First-principles data

Al5In3P2Bi2Sb4 (Cm) / PBEsol / average distance from the Bi site to its 4 nearest neighbors 2.749 Å
cubic Ag₂Mg (Fd3̄m) / PBEsol / electronic density of states near the Fermi level (within about 0.2 eV) 0.398 states/eV per atom / VRH shear modulus G 29.83 GPa / Young's modulus E in the Hill approximation 80.08 GPa / C11 110.2 GPa / C12 71.76 GPa / C44 40.09 GPa
monoclinic ordered Sn₀.₅Ge₀.₅O₂ (P2₁/c), +0.8% (001) biaxial strain / PET-MAD-S 1.6 (machine-learned potential) / mean atomic volume 9.9 Å³ per atom
tetragonal Bi₂PrO₄Cl (P4/mmm) / PBEsol / E_form -2.03 eV atom⁻¹
trigonal PtHf₂S₂Se₄ (P3m1) / rev-vdW-DF2 / E_form -1.09 eV atom⁻¹
GaN (P-6m2), at 10 GPa / GFN1-xTB (tight binding) / enthalpy relative to the P63/mmc phase 326.8 meV atom⁻¹
monoclinic PbAu₂BaO₄ (C2/m), -1.5% (001) biaxial strain / MACE-MPA-0 (machine-learned potential) / elastic strain energy 1.786 meV atom⁻¹ / average in-plane stress (tensile positive) -0.970 GPa
rhombohedral ordered Ta₀.₅Nb₀.₅C (R3̄m) / MACE-MPA-0 (machine-learned potential) / mean atomic volume 11.3 Å³ per atom
rutile titania (P4₂/mnm) / r2SCAN / mean atomic volume 10.4 Å³ per atom [measured: volume = 10.41 Å³/atom (diffraction)]
HfTiN2 (P4/mmm) / MACE-MPA-0 (machine-learned potential) / VRH shear modulus G 137.3 GPa / Young's modulus E in the Hill approximation 351.7 GPa / C11 453.0 GPa / C12 208.3 GPa / C13 141.6 GPa / C33 518.0 GPa
trigonal Al₃NiCoIr (P3m1) / SCAN / calculated electronic band gap 0.00 eV
rhombohedral NbNi₃Ag₂O₈ (R3̄m) / PBE+U / maximum atom-resolved spin moment 1.670 Bohr magnetons
cubic CuZr (Pm3̄m), -1.5% (001) biaxial strain / r2SCAN (remark: doubtful) / elastic strain energy 0.614 meV atom⁻¹
Y3In5N8 (Cmm2) / PET-MAD-S 1.6+D3(BJ) (machine-learned potential) / mean atomic volume 13.2 Å³ per atom
trigonal GaInSc₂O₆ (P3̄m1) / PBEsol / static k value 26.0
MgB2Si2 (Pnnm) / MACE-MPA-0 (machine-learned potential) / lowest optical phonon frequency at Γ (imaginary shown as negative) 98.26 cm-1
monoclinic Cr₃NbC₄ (C2/m), spin-restricted / r2SCAN (remark: doubtful: it includes the strain energy of another functional's geometry) / energy referenced to the state obtained from a ferromagnetic (FM) initial guess 432.0 meV per Cr atom
h-boron nitride, uniaxial strain ∥ [112̄0]: -2.4% / B3LYP / calculated electronic band gap 5.25 eV [measured: unstrained BN (h-BN, P63/mmc): band gap = 6.1 eV]
hexagonal Ga₆N₅P (P6̄m2) / PBE+D3(BJ) / density 4.276 g/cm3 / average nearest-neighbor distance ⟨dNN⟩ 1.937 Å / unit-cell parameter a 3.355 Å / average distance from the Ga site to its 3 nearest neighbors 1.937 Å
monoclinic ordered Ta₀.₇₅Nb₀.₂₅C (C2/m), 46% unlike-species pairs, C2/m ordering / MACE-MPA-0 (machine-learned potential) / VRH shear modulus G 207.6 GPa / Young's modulus E in the Hill approximation 525.2 GPa / maximum phonon frequency at Γ (simulation cell) 683.5 cm-1 / relative energy taking the C2/m atomic ordering with 42% unlike-species pairs as zero 0.728 meV atom⁻¹
triclinic NiV₂Na₃O₆ (P1̄) / PBE+U / maximum atom-resolved spin moment 1.770 Bohr magnetons
orthorhombic ordered Hf₀.₂₅Zr₀.₇₅N (Cmmm) / PET-OMat-S (machine-learned potential) / lowest optical phonon frequency at Γ (imaginary shown as negative) 122.9 cm-1
tetragonal BSb (boron antimonide) (I4/mmm) / PW91 (remark: doubtful) / electronic density of states near the Fermi level (within about 0.4 eV) 0.418 states/eV per atom
sinoite (disilicon dinitride oxide), biaxially strained by +2% in the (100) plane, cell otherwise fixed / MACE-MPA-0 (machine-learned potential) / elastic strain energy 9.466 meV atom⁻¹ / average in-plane stress (tensile positive) 6.223 GPa
Sn2PbSi (R3m) / SevenNet-l3i5 (machine-learned potential) / lowest optical phonon frequency at Γ (imaginary shown as negative) 37.28 cm-1
monoclinic gallium sesquisulfide (Cc) / PBEsol / mean atomic volume 21.2 Å³ per atom [measured: volume = 21.34 Å³/atom (294 K, diffraction)]
trigonal InGa₅N₆ (P3m1), biaxially strained by +1% in the (0001) plane, cell otherwise fixed / HSE06@PBE / calculated electronic band gap 1.90 eV
monoclinic TiZrSiGe (Pm) / RPBE / electronic density of states near the Fermi level (within about 0.2 eV) 0.302 states/eV per atom
rhombohedral Zn₂AuIrGe₂ (R3m) / LDA (remark: doubtful: it includes the strain energy of another functional's geometry) / E_form -0.12 eV atom⁻¹
tetragonal CrV₂B₂ (P4/mbm) / PBE / E_form -0.70 eV atom⁻¹
orthorhombic ordered Mg₀.₇₅Zn₀.₂₅O (Cmmm) / PBEsol / incompressibility 167 GPa
trigonal SnEuNSb (P3m1) / SevenNet-0 (machine-learned potential) (remark: doubtful: it relaxed to a cell whose proportions differ from the given one's by over 8%; without LO-TO splitting) / highest Γ-point phonon frequency 380 cm-1